At the hybrid DFT (HSE06) level, AlB6N7 (C2) shows a lattice constant a of 8.268 Å, a lattice constant b of 3.720 Å and a lattice constant c of 5.882 Å. According to DFT (PBEsol), a (010) slab of Ga2Al3As5 (Cm) (6.0 Å film) has an ionization energy of 5.24 eV. According to hybrid DFT (HSE06), an isolated sheet of TaCoTe5 (Cmcm) (2 layers) has a work function of 5.16 eV. At the r²SCAN+D3(BJ) level, an isolated sheet of CaSb2O4 (C2/m) (1 layer) shows a mean distance to the nearest neighbour of 2.008 Å, a height between the outermost atoms of 6.142 Å, a lattice constant a of 4.089 Å and a lattice constant b of 5.972 Å. According to hybrid DFT (HSE06), a (0001) slab of Ta2Nb5 (R-3m) (19.9 Å film) has a work function of 3.92 eV. At the MS-PBEl level, Ag4Hg2Sn2Se3S5 (P1) (remark: doubtful: the gap is so narrow that the bands may be crossed or inverted) shows a calculated band gap of 0.09 eV. At the DFT (PBEsol) level, a (110) slab of Ni3AgAl4 (P4/mmm) (8.1 Å film) shows a work function of 4.70 eV. According to vdW-DF3-opt2, Zn substituting for As (9-fold site) in CaPd6As4 (P-6m2) (1 in 12) has a density of states within about 0.4 eV of the Fermi level of 0.499 states/eV per atom. According to DFT (r2SCAN), mercury substituting for aluminum (Hg_Al) (site 2 of 3) in In4Al3P3As4 (Cm) (1 in 9) (remark: doubtful: the moment doesn't fit the electron count, so bands are partly filled on this k-mesh) has a net spin moment of the cell of 0.555 μB and a largest spin moment on one atom of 0.108 μB. At the BEEF-vdW level, Sn2S3 (P2_1/m) shows a formation energy of -0.42 eV/atom. Experimentally, Sn2S3 (Pnma) has a formation enthalpy of -254 kJ/mol (at 298 K, by Knudsen effusion). According to DFT (PBEsol), a (101) thin film of Mg2Pt4Pd2B (about 9 Å thick ({111} on the underlying cubic axes), with Ag for the outermost Mg) has a work function of 5.26 eV. At the DFT (LDA) level, a (110) slab of Pb2Sn2SSe3 (P4mm) (9.0 Å film) (remark: doubtful: it includes the strain energy of another functional's geometry) shows a surface energy of 0.41 J/m2. At the DFT (r2SCAN) level, a neutral copper interstitial (Cu_i) in K4PbF6 (R-3c) (44-atom cell, from the pure elements) (remark: doubtful: the cell, or its vacuum, may be too small for this result) shows a formation energy of 2.21 eV. At the DFT (r2SCAN) level, Pt2Te3 (R-3m) shows a lattice constant a of 4.024 Å and a lattice constant c of 53.03 Å. Experiment gives Pt2Te3 (R-3m) a = 4.003, c = 50.89 Å (diffraction). At the DFT (r2SCAN) level, a (100) slab of Fe5Pd7 (C2/m) (19.8 Å film) shows a net magnetic moment of 1.52 μB/atom. At the hybrid DFT (HSE06) level, a neutral vacancy on the selenium sublattice (V_Se) (site 6 of 6) in KP2BiSe6 (P2_1) (40-atom cell) shows a calculated widest gap near the Fermi level of 1.937 eV and a calculated gap between filled and empty levels of 1.937 eV. According to r²SCAN+D3(BJ)-ATM, a neutral vacancy on the antimony sublattice (V_Sb) (site 1 of 5) in In5Ga2As2Sb5 (R3m) (42-atom cell, from the pure elements) (remark: doubtful: it includes the strain energy of another functional's geometry) has a formation energy of 2.33 eV. According to hybrid DFT (HSE06), ScCoNiGe2 (I-4m2) (remark: doubtful: it includes the strain energy of another functional's geometry) has a formation energy of -0.58 eV/atom. At the r²SCAN+rVV10 level, a neutral vacancy on the molybdenum sublattice (V_Mo) (site 3 of 3) in WMo3S2Se6 (Pm) (24-atom cell, from the pure elements) (remark: doubtful: the cell, or its vacuum, may be too small for this result) shows a formation energy of 5.66 eV. According to DFT (PBEsol), the (001) surface of Au8Sn (I4/mmm) (4.1 Å film) has a density of states within about 0.2 eV of the Fermi level of 0.355 states/eV per atom. At the PET-OMat-S (machine-learned potential) level, CrMoCN (P3m1) shows a shear modulus (Hill average) of 195.7 GPa, a Young's modulus (Hill average) of 482.8 GPa, an elastic constant C11 of 471.2 GPa, an elastic constant C12 of 132.6 GPa, an elastic constant C13 of 226.5 GPa and an elastic constant C33 of 697.8 GPa. At the DFT (LDA) level, a neutral oxygen interstitial (O_i) in RbTaSBr4 (C2) (28-atom cell) shows a calculated widest gap near the Fermi level of 1.290 eV and a calculated gap between filled and empty levels of 1.290 eV. According to HLE16, a (100) slab of B3N2As (I-4m2) (4.2 Å film) (remark: doubtful) has a work function of 6.01 eV. At the hybrid DFT (HSE06) level, a (100) thin film of In8Se (about 11 Å thick, with Al for the outermost In) shows a calculated band gap of 0.00 eV. At the rev-vdW-DF2 level, HfZrW4O16 (C2/m) shows a density of 5.854 g/cm³, a mean distance to the nearest neighbour of 1.811 Å, a lattice constant a of 15.59 Å, a lattice constant b of 5.922 Å, a lattice constant c of 10.29 Å and a β of the conventional cell of 131.1 °. At the MACE-MPA-0 (machine-learned potential) level, the (010) surface of CoTiRhSe4 (Cm) (8.7 Å film) shows a surface energy of 0.53 J/m2. At the rVV10 level, a sheet of β-TeI (C2/m) (1 layer) shows an ionization energy of 5.87 eV. According to HSEsol, fluorine substituting for oxygen (F_O) (site 2 of 3) in Ba2SrTaO6 (P2_1/c) (1 in 24) has a density of states within about 0.4 eV of the Fermi level of 0.524 states/eV per atom. At the EAM (force field) level, Fe2Co5Ni2Pd3 (C2/m) shows a shear modulus (Hill average) of 51.97 GPa, a Young's modulus (Hill average) of 140.9 GPa, a highest zone-centre vibration of the computed cell of 275.4 cm⁻¹, an energy of mixing from Fe2Co5Ni5 and Fe2Co5Pd5 in the C2/m structure of 13.12 meV/atom, a Poisson's ratio (Hill average) of 0.355 and a longitudinal speed of sound in a polycrystal of 4.936 km/s. According to DFT (r2SCAN), niobium substituting for tin (Nb_Sn) in SrLa2SnO6 (P2_1/c) (1 in 4) has a net spin moment of the cell of 1 μB. According to DFT (PBEsol), a (10-10) slab of BaTiV2O8 (P-3m1) (9.5 Å film) has a surface energy of 1.05 J/m2. According to HISS+SOC, a (100) slab of TaW3 (Immm) (9.5 Å film) has a work function of 4.09 eV.